Simulation summary

DD-r2SCANH with spin-orbit coupling gives ZnInAlO4 (Cmcm) a computed band gap of 4.67 eV.
r2SCAN gives monoclinic CuF2 a computed band gap of 1.37 eV.
r2SCAN0 predicts that Ba11Sr4ScO16 (I4/mmm) has a computed band gap of 0.00 eV.
HSEsol predicts that Ag2HgGeSeS3 (Cm) has a computed band gap of 1.00 eV.
r2SCAN predicts that ThIr3 (R-3m) has a computed band gap of 0.00 eV. In the lab, ThIr3 (phase not stated) shows a band gap of 0 eV (a metal, no gap).
PBE0 gives monoclinic HfO2 (P21/c) a computed band gap of 6.48 eV. In experiments on it, the band gap is 5.31 eV (monoclinic, powder, 300 K, diffuse reflectance).
DD-RSH-CAM with spin-orbit coupling gives TlAlSiO4 (P21/c) a computed band gap of 6.03 eV.
HSE06 gives La8V7TcO32 (P1) a computed band gap of 2.99 eV.